{"compound": "trigonal Re3WS6Se2", "space_group": "P3m1", "method": "SevenNet-0 (machine-learned potential)", "remark": "doubtful: it includes the strain energy of another functional's geometry", "E_form [eV/atom]": -0.41}
{"compound": "MgAgLuB6", "space_group": "Amm2", "method": "revPBE", "remark": "doubtful: it includes the strain energy of another functional's geometry", "E_form [eV/atom]": -0.10}
{"compound": "NiO8ICl", "space_group": "R3", "method": "r2SCAN+rVV10", "E_form [eV/atom]": -0.25}
{"compound": "monoclinic Li2Ga2SeS3", "space_group": "Cm", "method": "PET-OMAD-S (machine-learned potential)", "E_form [eV/atom]": -0.86}
{"compound": "cubic Ba3SrF8", "space_group": "Pm-3m", "method": "PET-MAD-S 1.6+D3(BJ) (machine-learned potential)", "E_form [eV/atom]": -4.26}
{"compound": "monoclinic Sc3Al2InN6", "space_group": "Cm", "method": "vdW-DF-cx", "remark": "doubtful: it includes the strain energy of another functional's geometry", "E_form [eV/atom]": -1.41}
{"compound": "monoclinic SnSi2O6", "space_group": "C2", "method": "PBE", "E_form [eV/atom]": -2.23}
{"compound": "Al2AsSb", "space_group": "R3m", "method": "r2SCAN+rVV10", "remark": "doubtful: it includes the strain energy of another functional's geometry", "E_form [eV/atom]": -0.37}
{"compound": "MoReSe4", "space_group": "Cm", "system": "sheet, 1 layer", "method": "r²SCAN", "remark": "doubtful: it includes the strain energy of another functional's geometry", "E_form [eV/atom]": -0.43}
{"compound": "tetragonal Pb2MoWO8", "space_group": "I-4", "method": "PBE", "E_form [eV/atom]": -1.91}
{"compound": "Mg3P2", "space_group": "P-3m1", "experiment": "Mg3P2 (cubic, Ia-3): formation enthalpy -466 kJ/mol", "method": "PET-OMAD-S (machine-learned potential)", "E_form [eV/atom]": -0.64}
{"compound": "monoclinic Sr4AlTaO8", "space_group": "C2/m", "method": "PBE", "E_form [eV/atom]": -2.96}
{"compound": "tetragonal CsPbI3", "space_group": "P4/mbm", "experiment": "CsPbI3 (Pnma): formation enthalpy -538.9 kJ/mol (solution calorimetry in DMSO)", "method": "PET-MAD-S 1.6 (machine-learned potential)", "E_form [eV/atom]": -1.34}
{"compound": "rock-salt LaAs", "space_group": "Fm-3m", "experiment": "formation enthalpy -1.58 eV/atom (NaCl structure)", "method": "PET-OMAD-S (machine-learned potential)", "E_form [eV/atom]": -1.39}
{"compound": "rhombohedral Zn3SSe2", "space_group": "R3", "method": "MACE-MPA-0 (machine-learned potential)", "E_form [eV/atom]": -0.74}
{"compound": "Hf2ZrC3", "space_group": "P-3m1", "method": "PET-OMAD-S (machine-learned potential)", "E_form [eV/atom]": -0.98}
{"compound": "orthorhombic NaLaHf2O6", "space_group": "Imm2", "method": "r²SCAN", "remark": "doubtful", "E_form [eV/atom]": -3.62}
{"compound": "tetragonal ZnIn2", "space_group": "I4/mcm", "method": "MACE-MPA-0 (machine-learned potential)", "E_form [eV/atom]": 0.03}
{"compound": "Ge9Sn2Si", "space_group": "Cm", "method": "LDA", "E_form [eV/atom]": 0.03}
{"compound": "BaSrZr2O6", "space_group": "Fm-3m", "method": "PBE", "E_form [eV/atom]": -3.28}
{"compound": "monoclinic Al4SnGeSi2O14", "space_group": "Cm", "method": "MACE-MPA-0 (machine-learned potential)", "E_form [eV/atom]": -2.68}
{"compound": "monoclinic Mg2TiSiO6", "space_group": "Cm", "method": "MACE-MPA-0 (machine-learned potential)", "E_form [eV/atom]": -2.87}
{"compound": "ZnGeHf2O6", "space_group": "R3", "method": "MACE-MPA-0 (machine-learned potential)", "E_form [eV/atom]": -2.64}
{"compound": "tetragonal BaPbHfSnO6", "space_group": "I-4", "method": "PBE", "E_form [eV/atom]": -2.34}
{"compound": "monoclinic AuCu3Sn4", "space_group": "C2/m", "method": "PBEsol", "E_form [eV/atom]": -0.11}
{"compound": "TaS2", "space_group": "R-3m", "system": "sheet, 1 layer", "method": "LDA", "remark": "doubtful: it includes the strain energy of another functional's geometry", "E_form [eV/atom]": -1.15}
{"compound": "orthorhombic LuLaTe6", "space_group": "Amm2", "method": "optB88-vdW", "remark": "doubtful: it includes the strain energy of another functional's geometry", "E_form [eV/atom]": -0.90}
{"compound": "KIn3", "space_group": "Fm-3m", "method": "TPSS", "E_form [eV/atom]": 0.01}
{"compound": "cubic Bi7Si", "space_group": "Pm-3m", "method": "r²SCAN", "E_form [eV/atom]": 0.26}
{"compound": "tetragonal Cr2SeTe", "space_group": "P4mm", "system": "2D slab, 1 layer", "method": "SevenNet-0 (machine-learned potential)", "remark": "doubtful: it includes the strain energy of another functional's geometry", "E_form [eV/atom]": -0.22}
{"compound": "PdPBr", "space_group": "P212121", "method": "PBE", "E_form [eV/atom]": -0.18}
{"compound": "monoclinic HfPtSSe3", "space_group": "Pm", "method": "r2SCAN+rVV10", "remark": "doubtful: it includes the strain energy of another functional's geometry", "E_form [eV/atom]": -0.96}